Computed values

- GeSi2 in P-3m1, (0001) biaxial strain, ε∥ = +3%, ε⊥ = 0: HSE12 calculated smallest direct gap 1.527 eV
- K2Te in P4/nmm: PBEsol+D3 formation energy -1.1 eV per atom
- RhPt in I41/amd: r2SCAN+SOC density of states within about 0.2 eV of the Fermi level 1.608 states/eV per atom
- Ti2WSi6 in C222: hybrid DFT (HSE06) calculated band gap 0.0 eV
- BaSrAuGa in R3m: DFT (PBEsol) density of states within about 0.2 eV of the Fermi level 0.787 states/eV per atom, mean Fermi velocity 2.730 10⁵ m/s, shear modulus (Hill average) 8.37 GPa, Young's modulus (Hill average) 21.76 GPa, elastic constant C11 53.47 GPa, elastic constant C12 17.93 GPa
- FeCuP in P4/nmm: SevenNet-l3i5 (machine-learned potential) volume 12 Å³ per atom
- La2NBi in P4/nmm: DFT (r2SCAN) density of states within about 0.2 eV of the Fermi level 0.080 states/eV per atom
- MoN2 in P-6m2, biaxially strained by -3% in the (0001) plane: DFT (PBEsol) volume 9 Å³ per atom
- AgTi in Cmme, at the lattice parameters of MgTi: DFT (r2SCAN) resistivity at 300 K 56 μΩ cm
- CaSn2S3 in I4/mmm: DFT-LDA formation energy -1.1 eV per atom
- Cs2Rb2AuI2Br in Cmmm: optB88-vdW (remark: doubtful: it includes the strain energy of another functional's geometry) energy of mixing from Cs2Rb2AuBr3 and Cs2Rb2AuI3 in the Cmmm structure 6.283 meV/atom
- YZn2GaAl in Imm2: MACE-MPA-0 (machine-learned potential) shear modulus (Hill average) 47.31 GPa, Young's modulus (Hill average) 118.6 GPa, Poisson's ratio (Hill average) 0.254, longitudinal speed of sound in a polycrystal 5.025 km/s, transverse speed of sound in a polycrystal 2.887 km/s, elastic Debye temperature 360.9 K
- As2Te5 in C2/m: r2SCAN+D3(BJ) calculated band gap 0.0 eV
- famatinite-type In0.25Ga0.75N: HSE12 calculated band gap 2.5 eV [expt.: In0.25Ga0.75N (alloy, wurtzite, P63mc): band gap 2.71 eV (film, spectroscopic ellipsometry)]
- Ga3AlN2Sb2 in R3m: DFT (r2SCAN) density 5.776 g/cm³, mean distance to the nearest neighbour 2.253 Å, lattice constant a 3.156 Å, lattice constant c 50.74 Å, mean distance from the N site to its 4 nearest neighbours 1.939 Å
- Ca3YPt4Cd2 in C2: hybrid DFT (HSE06) calculated band gap 0.0 eV
- LaSc2NC2 in P-3m1: DFT (r2SCAN) density of states within about 0.2 eV of the Fermi level 0.964 states/eV per atom
- ordered PbSe0.8Te0.2 in R-3m: DFT (PBEsol) calculated smallest direct gap 0.272 eV
- Cs2Ga2As2O in C2/m: SevenNet-l3i5 (machine-learned potential) volume 28 Å³ per atom
- Sr2Cu2CoO2S2 in I4/mmm: vdW-DF volume 17 Å³ per atom [expt.: volume 15.68 Å³/atom (diffraction)]
- ZrSnTe4 in I-4: PET-OMAD-S (machine-learned potential) (remark: without LO-TO splitting) highest zone-center phonon frequency 228 cm⁻¹
- Bi3AsO4F4 in P1: r2SCAN+D3(BJ) formation energy -1.8 eV per atom
- In2GaPAs2 in I-4m2: TASK mean electron effective mass 0.07 electron masses
- GeP in P-3m1: PBEsol+D3(BJ) volume 18 Å³ per atom [expt.: GeP (C2/m): volume 20.75 Å³/atom (90 K, diffraction)]
- ordered Cd0.4Hg0.4Zn0.2Se in Cm, (001) biaxial strain, ε∥ = +1.5%, ε⊥ = 0: DFT (r2SCAN) (remark: without LO-TO splitting) highest zone-center phonon frequency 196 cm⁻¹
- Y2PtP in Amm2: BEEF-vdW calculated band gap 0.0 eV
- half-Heusler ErPdSb: hybrid DFT (HSE06) lowest optical phonon at the zone centre (negative if imaginary) 142.8 cm⁻¹
- Ga4SiO8 in C2/m, biaxially strained by +4.5% in the (001) plane: hybrid DFT (HSE06) calculated smallest direct gap 3.890 eV
- Cu4Co4Pt2MnNi in I4/mmm: DFT (PBEsol) formation energy 0.1 eV per atom
- Te2PtS6 in C2/m: HLE17 calculated band gap 0.9 eV
- BaSrH3Br in C2/m: r2SCAN+D3(BJ) formation energy -1.2 eV per atom
- 1T-TaS2 in P-3m1, biaxially strained by +1.2% in the (0001) plane: rVV10 density of states within about 0.2 eV of the Fermi level 0.595 states/eV per atom, mean Fermi velocity 4.638 10⁵ m/s, energy relative to the unstrained cell 3.338 meV/atom, mean in-plane stress, positive in tension 2.087 GPa